First-principles data

When CeCo4B4 [P42/nmc] is calculated with r²SCAN, the V/N is 9.9 Å3/atom. Experimentally, it has a volume of 10.13 Å³/atom (diffraction).

We ran r²SCAN on the 99Ru Mössbauer spectrum of Hf2Ru5InB2 [P4/mbm] and found that its average Mössbauer isomer shift (IS) referenced to ruthenium metal is -0.28 mm/s.

We ran r2SCAN+rVV10 on Sc4SnBiTe2 [P2/m] and found that its reflectance at 450 nm is 38 %, its reflectance at 550 nm is 40 %, its reflectance at 633 nm is 42 % and its reflectance at 650 nm is 42 %.

When C10H16Cl4Se [C2/c] is calculated with r2SCAN+rVV10, the c-axis hole effective mass is 1.7 m_e, the b-axis hole mass mh,b is 2.3 m_e and the effective hole mass mh along the reciprocal axis a* is 19 m_e.

When BaAg2O4 [I41/a] is calculated with r2SCAN shifted to the HSE06 gap, the index of refraction at 589 nm for light polarized perpendicular to the c-axis is 2.57 and the index of refraction along c at a wavelength of 589 nm is 3.11.

We ran r²SCAN on Y4Ru3Ag [P4/mmm] (remark: metallic, and in good metals electrons carry most of the heat) and found that its K/G is 2.37, its longitudinal speed of sound is 4.47 km s⁻¹, its transverse elastic wave velocity vt is 2.33 km s⁻¹, its vm is 2.60 km s⁻¹, its Debye characteristic temperature is 282 K and its amorphous limit of the lattice thermal conductivity is 0.67 W/(m·K).

When WAs2 [Cmc21] is calculated with r²SCAN, the calculated band gap with SOC is 0.00 eV.

When CaNi5Si2 [Immm] is calculated with r²SCAN, the formation energy is -0.46 eV/atom.

When C35H24N2O14Rh2 [P-1] is calculated with r2SCAN+rVV10, the convex hull distance ΔE_hull is 208 meV per atom, the cohesive energy per atom is 5.39 eV/atom and the calculated density is 1.79 g/cm³.

When AlCrF5 [Immm] is calculated with r2SCAN+U shifted to the HSE06 gap, the direct-transition absorption onset at α = 1 × 10⁴ cm⁻¹ is 4.92 eV, the calculated offset of the absorption onset above the band gap is 1.48 eV, the direct-transition absorption onset at α = 10 × 10⁴ cm⁻¹ is 9.14 eV, the direct absorption coefficient at 589 nm is 0.00 per μm and the ideal solar cell efficiency for a 0.5 μm thick absorber with direct absorption only is 0.3 %.

When LaAu2Al3 [C2/m] is calculated with r²SCAN, the elastic modulus c46 is -1.2 GPa.

When GdBi2O4At [P4/mmm] is calculated with r²SCAN, the EFG tensor eigenvalue Vzz for Gd is -4.43 ×10²¹ V/m², the quadrupole asymmetry parameter for gadolinium is 0.00, the unsigned quadrupole coupling constant (QCC) of Gd is 136 MHz, the highest Gd NQR frequency is 68.0 MHz, the EFG tensor eigenvalue Vzz for Bi is -19.2 ×10²¹ V/m² and the quadrupole asymmetry parameter for bismuth is 0.00.

We ran r²SCAN on Tb2Si2O7 [P-1] and found that its Si–O nearest-neighbor distance is 1.59 Å and its Tb–O nearest-neighbor distance is 2.20 Å.

When Y2TiRuSi2 [P-4m2] is calculated with r²SCAN, the μ0M is 0.077 T and the spin polarisation at the Fermi level is 24 %.

We ran r2SCAN+rVV10 on C9H9CuNO2S [P-1] and found that its elastic modulus c11 is 21.1 GPa, its elastic modulus c12 is 11.2 GPa, its elastic modulus c13 is 10.9 GPa, its elastic modulus c22 is 17.3 GPa, its elastic modulus c23 is 8.0 GPa and its elastic modulus c33 is 29.5 GPa.

We ran r²SCAN on In2TeO6 [P321] and found that its average volume of indium atoms by Bader partitioning is 11.7 Å3, its average volume of tellurium atoms by Bader partitioning is 8.4 Å3 and its average volume of oxygen atoms by Bader partitioning is 13.3 Å3.

We ran r²SCAN on Ba8AgAu5 [I-4] and found that its electronic DOS at the Fermi energy is 0.96 per eV per atom.

We ran r²SCAN on Hf4RuCu [P4/mmm] and found that its Hf 5d PDOS at EF (states/eV/Hf atom) is 0.66, its Ru 4d PDOS at EF (states/eV/Ru atom) is 0.40 and its Cu 3d PDOS at EF (states/eV/Cu atom) is 0.097.

We ran r2SCAN+rVV10 on Zn2PAt [I-42d] and found that its calculated E_gap is 1.76 eV.

When Cs2Al2Si3O10 [Fdd2] is calculated with r²SCAN, the EFG tensor eigenvalue Vzz for Cs is 3.17 ×10²¹ V/m², the quadrupole asymmetry parameter for cesium is 0.39, the unsigned quadrupole coupling constant (QCC) of Cs is 0.263 MHz, the highest Cs NQR frequency is 0.055 MHz, the EFG tensor eigenvalue Vzz for Al is 0.29 ×10²¹ V/m² and the quadrupole asymmetry parameter for aluminum is 0.98.

We ran r2SCAN shifted to the HSE06 gap on Li5AgCl6 [C2/m] and found that its direct-transition absorption onset at α = 1 × 10⁴ cm⁻¹ is 6.18 eV, its calculated offset of the absorption onset above the band gap is 0.94 eV, its direct-transition absorption onset at α = 10 × 10⁴ cm⁻¹ is 7.05 eV, its direct absorption coefficient at 589 nm is 0.00 per μm and its ideal solar cell efficiency for a 0.5 μm thick absorber with direct absorption only is 0.0 %.

We ran r²SCAN on Au8Al [I4/mmm] and found that its incompressibility is 153 GPa.

When YPd2Ga2 [I4/mmm] is calculated with r²SCAN, the interband imaginary permittivity ε″ at 3 eV is 8.1 and the interband imaginary permittivity ε″ at 5 eV is 6.6.

We ran r²SCAN on Sc2Ir6B [Fm-3m] and found that its shear modulus is 143 GPa, its modulus of elasticity is 363 GPa, its Poisson's coefficient ν is 0.27, its calculated density is 16.2 g/cm³, its hydrostatic bulk modulus is 269 GPa and its universal anisotropy index A^U is 0.03.